Calculated properties

r²SCAN predicts that kesterite Ag₂S₄SiZn has a bulk elastic modulus of 68 GPa.

r²SCAN predicts that BaHg in Pm3̄m, cubic has a shear modulus of elasticity of 15 GPa and a Young's modulus of 38 GPa.

r²SCAN gives orthorhombic CaGeO₃ perovskite a density of 5.13 g/cc, an energy relative to competing phases of 60 meV atom⁻¹ and a cohesive energy of the solid of 5.34 eV atom⁻¹. When it is measured, the density is 5.17 g/cm³ (perovskite).

PBEsol gives Hf₃O in R3̄c, rhombohedral a ΔE_f of -1.41 eV atom⁻¹.

derived from AMSET without the carriers' screening of phonons (r²SCAN's bands fitted to HSE06's, with spin-orbit coupling), and from the phonons' Boltzmann equation (r²SCAN+rVV10) predicts that Bi₂SrTe₄ in R3̄m, rhombohedral has a figure of merit zT at 600 K and optimal electron doping, with κ_l scaled from its 300 K value of 0.177.

r²SCAN gives ordered Mg₀.₅Cd₀.₅O in R3̄m, rhombohedral an average volume per atom of 11.2 Å³ per atom.

the Wannier-Mott model (on r²SCAN's masses and permittivity) predicts that chalcopyrite As₂GeMg (remark: by the Wannier-Mott model) has a theoretical exciton binding energy E_b accounted for in the optical band gap of 0.01 eV.

r²SCAN+rVV10 gives BaGa₂Se₄ in Cccm, orthorhombic a density of 4.91 g/cc, an energy relative to competing phases of -29 meV atom⁻¹ and a cohesive energy of the solid of 4.00 eV atom⁻¹. In the lab, it shows a density of 4.78 g/cm³ (SrAl2Se4 type, directly measured density).

HSE06 predicts that BiMg₂O₄ in Fd3̄m, cubic has a theoretical minimum direct band gap of 1.29 eV.

r²SCAN gives Sc3InS6 in I41/amd (temperature: 300, grain: 50) a lattice thermal conductivity along the c axis at room temperature (BTE, r2SCAN) of 5.67 W m-1 K-1 and a r2SCAN lattice thermal conductivity for 50 nm grains normalized to the bulk value at room temperature of 37.9 %.

r²SCANh predicts that Cu8SiS6 in Pmn21 has a ΔE_f of -0.39 eV atom⁻¹.

HSE06 gives ordered Ga₀.₇₅Al₀.₂₅N in Pm, monoclinic an assured DOS mass m_d* for holes from HSE06 of 1.77 m0.

r²SCAN predicts that Te₅TlY₅ in C2/m, monoclinic (remark: without scattering by electrons; metallic, and in good metals electrons carry most of the heat; the lattice part leaves out scattering by electrons, so may be too high) has a lattice thermal conductivity along the a axis at room temperature from the Boltzmann transport equation with r2SCAN of 4.11 W m-1 K-1, a lattice thermal conductivity along the b axis at room temperature (BTE, r2SCAN) of 8.20 W m-1 K-1, a lattice thermal conductivity along the c axis at room temperature (BTE, r2SCAN) of 4.36 W m-1 K-1, an average LTC at room temperature excluding isotope scattering, from r2SCAN Boltzmann transport calculations of 5.62 W m-1 K-1 and a r2SCAN phonon thermal conductivity κ_ph in the direction of best heat conduction at room temperature of 8.20 W m-1 K-1.

r²SCAN predicts that hexagonal Y2O2S in P-3m1 has a ΔE_f of -3.52 eV atom⁻¹.

HSE06 gives Bi₂O₂S in I4/mmm, tetragonal a theoretical minimum direct band gap of 2.36 eV.

r²SCAN gives the (111) surface plane of Be₂CaTe₃ in Cc, monoclinic a surface energy σ of 0.34 J m-2.

r²SCAN predicts that AgGaS₃Zn in I4̄2d, tetragonal (temperature: 300) has a lattice thermal conductivity along the c axis at room temperature (BTE, r2SCAN) of 2.06 W m-1 K-1.

r²SCAN+rVV10 gives the (110) surface plane of PbSn₄Te₅ in I4/mmm, tetragonal a surface energy σ of 0.30 J m-2.

r²SCAN+rVV10, harmonic predicts that Hf₃Se₂ in I4/mmm, tetragonal has a lowest wavenumber of the cell-doubling phonons calculated with r2SCAN (negative if imaginary) of 25 1/cm, a frequency of the top phonon branch at Γ at the r2SCAN level, ignoring LO-TO splitting of 197 1/cm, a lowest zone-center optical phonon frequency from r2SCAN (imaginary modes shown as negative) of 73 1/cm, a centre of gravity of the r²SCAN vibrational density of states of 142 1/cm, a zero-point energy (r2SCAN) of 26.5 meV atom⁻¹ and a r2SCAN ratio of the top to the bottom of the first phonon gap (1 if gapless) of 1.

r²SCAN gives Au₃Ba₃Pd₂ in P6̄2m, hexagonal an average interband ε_2 from 800 to 2500 nm of 16.3, a spectrally averaged (700–1350 nm) volume-normalised absorption of a small nanosphere in water of 8.7 μm² per μm³ and a spectrally averaged (400–700 nm) volume-normalised absorption of a small nanosphere in water of 22.1 μm² per μm³.

r²SCAN gives Al₃Fe₈ in R3̄m, rhombohedral (wavelength: 633, thickness: 10) a lowest of the three principal plasma energies of 5.25 eV, a plasma frequency anisotropy ω_p,mid/ω_p,max along the principal axes of 1, an optical reflectance for 633 nm light of 58 %, a plasmonic figure of merit −ε′/ε″ at 633 nm of 0.21, a CIELAB lightness of 80 and a colour coordinate a* of -2.

HSE06 predicts that KO₃Ta in Pm3̄m, cubic has a theoretical minimum direct band gap of 4.23 eV. Experimentally, it has a smallest direct gap of 4.35 eV (single crystal, spectroscopic ellipsometry).

r²SCAN, from the elastic constants gives BiCuPdSe₃ in P2₁2₁2₁, orthorhombic a v_L (polycrystal) of 3.10 km s⁻¹, a v_t (polycrystal) of 1.56 km s⁻¹ and a Debye characteristic temperature from elastic data of 181 K.

r²SCAN gives orthorhombic CW₂ a square root of the Fermi-surface average of v_F² of 5.04 10⁵ m/s, a plasma energy along the a direction of 5.36 eV, a plasma frequency ω_p along b of 4.27 eV and a plasma frequency for light polarized along c of 5.21 eV.